Calculated properties

Formula, Symmetry, Functional, Volume [A^3/atom], lab value
LaPdGe2 (lanthanum palladium germanide), "Cmcm, No. 63", DFT (r2SCAN), 21, -
LuBi3O4Cl4, "Amm2, No. 38", r²SCAN+D4, 18, -
H2OF3, C2, r²SCAN+rVV10, 10, -
chromium tetraphosphide, "C2/c, No. 15", DFT (r2SCAN), 16, -
LaBiMn2O6 (lanthanum bismuth manganese oxide), "R3, No. 146", PBE0, 12, -
CaMgC, P4/nmm, r²SCAN+rVV10, 16, -
AcAuBi2 intermetallic, "I4/mmm, No. 139", r²SCAN+rVV10, 30, -
Fe7N (iron nitride), "C2/m, No. 12", DFT (r2SCAN), 11, -
KBa4Nb3S12, P21, r²SCAN+rVV10, 31, -
CdSn4Te5 (cadmium tin telluride), "I4/m, No. 87", DFT (r2SCAN), 31, -
CaMg3(CO3)4, "R32, No. 155", DFT (r2SCAN), 10, volume 10.20 Å³/atom (diffraction)
Ti3Te4 (titanium telluride), "C2/m, No. 12", r²SCAN+rVV10, 25, -